Simulation summary

According to r2SCAN meta-GGA, LuAlO3 in Ia-3, cubic has a theoretical VBM–CBM gap of 4.99 eV.
According to r2SCAN meta-GGA, CuHg2GaS4 in I-42m has a formation energy of -0.44 eV/atom.
According to r2SCAN meta-GGA, the (201) surface of Mn3Ga4 in C2/m has a surface energy per unit area of 1.21 J/m².
At the r2SCAN meta-GGA level, Cs2Sn2O3 in I213, cubic shows a B0 of 22 GPa.
At the r²SCAN, from the Fermi surface level, Ni7Si in P4/mmm, tetragonal shows an average plasma frequency ωp of 3.44 eV.
At the r2SCAN meta-GGA level, Ti3Al7 in C2/m, monoclinic shows a net magnetic moment μ of 0.00 Bohr magnetons per atom.
According to r²SCAN+rVV10, KNaIn2F6 in Pc, monoclinic has a net magnetic moment μ of 0.00 Bohr magnetons per atom.
At the r2SCAN meta-GGA level, KHf4Nb2N9 in C2 shows a V/N of 15.7 Å³ per atom.
At the HSE06 hybrid DFT level, Sr4As2Te in I-42d, tetragonal shows a theoretical VBM–CBM gap of 2.22 eV.
According to HSE06 hybrid DFT, LiAgF6 in P-31c, trigonal has a theoretical VBM–CBM gap of 3.61 eV.
According to r2SCAN meta-GGA, Sc3BiAs in Pnma has a shear modulus of 41 GPa and a Young's modulus of 103 GPa.
According to r2SCAN meta-GGA, the Ba4O(O2)3 (100) surface in P4mm, tetragonal has a surface energy per unit area of 0.47 J/m².
At the r2SCAN meta-GGA level, TaFeAl in Imma shows a net magnetic moment μ of 0.00 Bohr magnetons per atom.
According to Boltzmann equation in PET-MAD, on a structure that the potential relaxed and DFT didn't, Ta5NbIr4Pt2Al4Sb2 in C222, orthorhombic (temperature: 300) has a mean LTC at 300 K (phonon Boltzmann equation, machine-learned force field) of 16.38 W/m·K, a highest principal lattice thermal conductivity at 300 K from the Peierls–Boltzmann equation with a machine-learned force field of 18.64 W/m·K, a smallest eigenvalue of κ_lat (ML potential, phonon BTE, T = 300 K) of 12.42 W/m·K, a max-to-min anisotropy ratio of the phonon thermal conductivity at 300 K from BTE calculations with a machine-learned force field of 1.50, an isotropic average of κl at 300 K in the absence of isotopic disorder (MLFF-based Boltzmann transport calculation) of 16.45 W/m·K and a phonon ⟨Γ/ω⟩ at 300 K (MLIP, BTE) of 0.33 %.
At the r2SCAN meta-GGA level, CuGaSi2P4 in I-4 shows a mass per unit volume of 3.54 g/cm^3, a decomposition energy (negative if stable) of -20 meV per atom and a cohesive energy (E_coh) of 4.06 eV/atom.
At the r²SCAN+rVV10 level, antiperovskite La3PbC shows a shear modulus of 44 GPa and a Young's modulus of 107 GPa.
At the r²SCAN+rVV10 level, (N2O)(SO2F2)2 in P1 shows a V/N of 14.1 Å³ per atom.
At the r2SCAN meta-GGA level, Ac2CuGa3 in P6/mmm, hexagonal shows an average energy of a set of vacancies of 1.64 eV.
At the r²SCAN0 level, RbK6Li5Ba5Zn6GeF36 in Cm shows a formation energy of -3.27 eV/atom.
According to r2SCAN meta-GGA, the Bi2Si3O9 (0001) surface in P63/m, hexagonal has a valence band maximum below the vacuum level of 4.85 eV.
At the HSE06 hybrid DFT level, triclinic CuWO4 in P-1 shows a theoretical VBM–CBM gap of 3.57 eV. Measurements on it find an optical gap of 2.3 eV (from a fit that assumes an indirect gap, at room temperature, by optical absorption, on a single crystal).
According to HSE06 hybrid DFT, TeO2 in Pbcn, orthorhombic has a theoretical VBM–CBM gap of 3.70 eV. Measurements on TeO2 (amorphous) find an optical gap of 3.44 eV.
At the r²SCAN+U level, Si3O5 in P1, triclinic shows a mass per unit volume of 2.61 g/cm^3.
According to r2SCAN meta-GGA, the MgVRuIr (110) surface in F-43m, cubic has a surface energy per unit area of 2.48 J/m².
According to r2SCAN meta-GGA, the CaThGe3O9 (0001) surface in R-3, rhombohedral has a valence band maximum below the vacuum level of 3.85 eV.
At the r²SCAN+rVV10 level, the Ba11Ca7B12N24 (001) surface in C2/m, monoclinic (remark: may be polar) shows a surface energy per unit area of 1.15 J/m².
At the HSE06 hybrid DFT level, Ni6V2O9 in R-3, rhombohedral shows a theoretical smallest direct gap of 2.87 eV, a mass per unit volume of 6.09 g/cm^3 and a decomposition energy (negative if stable) of 45 meV per atom.
At the r²SCAN+rVV10 level, the Sc4RuBr6 (110) surface in Pbam, orthorhombic shows a surface energy per unit area of 0.17 J/m².
According to r2SCAN meta-GGA, Ca3HfSnO7 in Pmc21, orthorhombic has a mass per unit volume of 5.56 g/cm^3, a decomposition energy (negative if stable) of 31 meV per atom and a cohesive energy (E_coh) of 6.07 eV/atom.
At the r2SCAN meta-GGA level, Ba5Au6 in Cmmm shows a net magnetic moment μ of 0.00 Bohr magnetons per atom.
According to r²SCAN+rVV10, Bi2Zn2Sb4Te4Se2S5 in P-3m1, trigonal has a net magnetic moment μ of 0.00 Bohr magnetons per atom.
According to r²SCAN+rVV10, CH3NH3TlGe2Cl6 in P1, triclinic has a net magnetic moment μ of 0.00 Bohr magnetons per atom.